GGA-PBE gives GeSiN₂O (Cm) (ε_biaxial = -1.5%, strain plane (001) in the ordered-cell basis) a calculated largest energy gap near the Fermi level of 3.748 eV and a calculated ε(lowest unoccupied) − ε(highest occupied) of 3.748 eV.
HSE06 predicts that Al₂NP (112̄0) (P3m1) (3.5 Å thick film) has an electron affinity (EA) of 2.82 eV.
HSE06 predicts that Si on the Al site (site 3 of 3) in ordered Ga₀.₅Al₁.₅O₃ (R3) (doped with 16.7% silicon) has a calculated largest energy gap near the Fermi level of 4.431 eV and a calculated ε(lowest unoccupied) − ε(highest occupied) of 0.179 eV. In the lab, Ga0.5Al1.5O3 (alloy, R-3c) shows a band gap of 7.88 eV (film, XPS energy-loss onset).
CHGNet 0.3.0 (machine-learned potential) gives ordered Hf₀.₅Ti₀.₅O₂ (I4₁md) (remark: doubtful: the cell and its end members may not have kept one structure) an enthalpy of mixing ΔH_mix from the P42/mnm end members TiO₂ and HfO₂ of 13.46 meV per atom.
GGA-PBE predicts that Mn on the Si site in ordered Ge₀.₈₇₅Si₀.₁₂₅ (P3m1) (sublattice concentration 1/4) (remark: doubtful: the moment doesn't fit the electron count, so bands are partly filled on this k-mesh) has a cell spin magnetic moment of 3.238 μ_B and a largest on-site spin moment of 3.694 μ_B.
GGA-PBE gives an isolated sheet of ordered Hf₀.₅Zr₀.₅SeTe (Pm) (1 layer thick) a calculated energy gap of 0.00 eV.
r2SCAN+SOC predicts that a neutral Pt vacancy (site 2 of 3) in Pt3Zn3Al2 (Pm) (32-atom cell) has a density of states N(E) averaged over approximately EF ± 0.4 eV of 0.271 states/eV per atom.
GGA-PBEsol predicts that Y₂TeO₆ (101̄1) (R3̄) (4.9 Å thick film) has a surface formation energy of 0.76 J/m².
LDA predicts that a neutral Sb-on-Te antisite (site 1 of 5) in ordered Sb₂Se₀.₅Te₂.₅ (P1) (30-atom simulation cell) has a calculated ε(lowest unoccupied) − ε(highest occupied) of 0.000 eV.
PET-OMat-S (machine-learned potential) gives B₅P₃As₂ (Imm2) a heat of formation of -0.24 eV/atom.
r2SCAN+D3(BJ) gives AgAu7 (Fm-3m) a density of states N(E) averaged over approximately EF ± 0.4 eV of 0.270 states/eV per atom.
BLYP gives rhombohedral elemental bismuth (101̄1) (15.1 Å thick film) (remark: doubtful) a density of states N(E) averaged over approximately EF ± 0.2 eV of 0.216 states/eV per atom.